r2SCAN run on BaCu₃O₄ (Cmmm, #65) finished: highest mode slope = 4.5 cm-1/GPa, highest mode Gruneisen parameter = 0.49, least Gruneisen parameter of modes from 50 cm-1 = -0.3, bulk modulus = 64 GPa
r2SCAN run on y-Y₂Si₂O₇ finished: highest mode slope = 4.9 cm-1/GPa, highest mode Gruneisen parameter = 0.53, least Gruneisen parameter of modes from 50 cm-1 = -0.5, bulk modulus = 114 GPa [experiment: Y2Si2O7 (γ, P21/c): bulk modulus = 112 GPa (ceramic)]
r2SCAN run on MgGaN (P4/nmm, #129) finished: highest mode slope = 4.8 cm-1/GPa, highest mode Gruneisen parameter = 0.69, least Gruneisen parameter of modes from 50 cm-1 = 0.3, bulk modulus = 113 GPa
r2SCAN run on langasite-type Ca₃Al₃NbSi₂O₁₄ finished: highest mode slope = 3.6 cm-1/GPa, highest mode Gruneisen parameter = 0.40, least Gruneisen parameter of modes from 50 cm-1 = -2.7, bulk modulus = 111 GPa
r2SCAN run on MnP-type PdSi finished: highest mode slope = 3.3 cm-1/GPa, highest mode Gruneisen parameter = 1.42, least Gruneisen parameter of modes from 50 cm-1 = 1.24, bulk modulus = 162 GPa
r2SCAN run on TiAl3-type HfGa₃ finished: highest mode slope = 3.0 cm-1/GPa, highest mode Gruneisen parameter = 1.50, least Gruneisen parameter of modes from 50 cm-1 = 1.5, bulk modulus = 113 GPa
r2SCAN run on Mg₂Ir₅ZnB₂ (P4/mbm, #127) finished: highest mode slope = 4.5 cm-1/GPa, highest mode Gruneisen parameter = 1.77, least Gruneisen parameter of modes from 50 cm-1 = 1.1, bulk modulus = 227 GPa
r2SCAN run on In₆WO₁₂ (R3̄, #148) finished: highest mode slope = 4.3 cm-1/GPa, highest mode Gruneisen parameter = 0.92, least Gruneisen parameter of modes from 50 cm-1 = 0.39, bulk modulus = 174 GPa
r2SCAN run on BaAg₂Sn₂ (I4/mmm, #139) finished: highest mode slope = 6.2 cm-1/GPa, highest mode Gruneisen parameter = 2.20, least Gruneisen parameter of modes from 50 cm-1 = 2.0, bulk modulus = 54 GPa
r2SCAN run on CaPtIn₂ (Cmcm, #63) finished: highest mode slope = 5.5 cm-1/GPa, highest mode Gruneisen parameter = 2.11, least Gruneisen parameter of modes from 50 cm-1 = 1.3, bulk modulus = 75 GPa
r2SCAN run on SmRh4B4 (P42/nmc) finished: highest mode slope = 6.1 cm-1/GPa, highest mode Gruneisen parameter = 1.99, least Gruneisen parameter of modes from 50 cm-1 = 0.5, bulk modulus = 240 GPa
r2SCAN run on Ba₃IrO₇ (P4/mbm, #127) finished: highest mode slope = 4.4 cm-1/GPa, highest mode Gruneisen parameter = 0.49, least Gruneisen parameter of modes from 50 cm-1 = -0.02, bulk modulus = 82 GPa
r²SCAN+rVV10 run on ordered Mg₀.₂₅Hg₀.₇₅Te (P4̄3m, #215) finished: highest mode slope = 10.8 cm-1/GPa, highest mode Gruneisen parameter = 1.81, least Gruneisen parameter of modes from 50 cm-1 = 1.4, bulk modulus = 42 GPa
r2SCAN run on beta-MoGe₂ (I4/mmm, #139) finished: highest mode slope = 2.1 cm-1/GPa, highest mode Gruneisen parameter = 1.39, least Gruneisen parameter of modes from 50 cm-1 = 1.39, bulk modulus = 176 GPa
r2SCAN run on MgO finished: highest mode slope = 5.7 cm-1/GPa, highest mode Gruneisen parameter = 2.36, least Gruneisen parameter of modes from 50 cm-1 = 2.36, bulk modulus = 167 GPa [experiment: bulk modulus = 160 GPa (NaCl-type cubic, powder, 300 K, synchrotron XRD in diamond-anvil cell)]
r2SCAN run on ordered Hf₀.₇₅Ti₀.₂₅N (R3̄m, #166) finished: highest mode slope = 3.2 cm-1/GPa, highest mode Gruneisen parameter = 1.67, least Gruneisen parameter of modes from 50 cm-1 = 1.5, bulk modulus = 277 GPa
r2SCAN run on CuV₂O₆ (P1̄, #2) finished: highest mode slope = -11.6 cm-1/GPa, highest mode Gruneisen parameter = -0.17, bulk modulus = 14 GPa
r2SCAN run on BaZn₂ (C2/c, #15) finished: highest mode slope = 8.9 cm-1/GPa, highest mode Gruneisen parameter = 2.00, least Gruneisen parameter of modes from 50 cm-1 = 0.5, bulk modulus = 31 GPa
r2SCAN run on Sr₅Cu₂O₈ (I4/mmm, #139) finished: highest mode slope = 5.1 cm-1/GPa, highest mode Gruneisen parameter = 0.94, least Gruneisen parameter of modes from 50 cm-1 = 0.2, bulk modulus = 106 GPa
r2SCAN run on MgRuO₄ (P2/c, #13) finished: highest mode slope = 5.2 cm-1/GPa, highest mode Gruneisen parameter = 0.91, least Gruneisen parameter of modes from 50 cm-1 = -1.45, bulk modulus = 144 GPa
r2SCAN run on Ba₃Lu₂O₆ (I4/mmm, #139) finished: highest mode slope = 6.1 cm-1/GPa, highest mode Gruneisen parameter = 1.01, least Gruneisen parameter of modes from 50 cm-1 = -0.09, bulk modulus = 96 GPa
r2SCAN run on W2N (P63/mmc) finished: highest mode slope = 3.3 cm-1/GPa, highest mode Gruneisen parameter = 2.12, least Gruneisen parameter of modes from 50 cm-1 = 1.44, bulk modulus = 373 GPa
r2SCAN run on BaGeOF₄ (Pbcm, #57) finished: highest mode slope = 7.1 cm-1/GPa, highest mode Gruneisen parameter = 0.56, least Gruneisen parameter of modes from 50 cm-1 = 0.1, bulk modulus = 67 GPa
r2SCAN run on beta-Sn finished: highest mode slope = 5.4 cm-1/GPa, highest mode Gruneisen parameter = 2.30, least Gruneisen parameter of modes from 50 cm-1 = 0.2, bulk modulus = 54 GPa [experiment: bulk modulus = 58.2 GPa (cast)]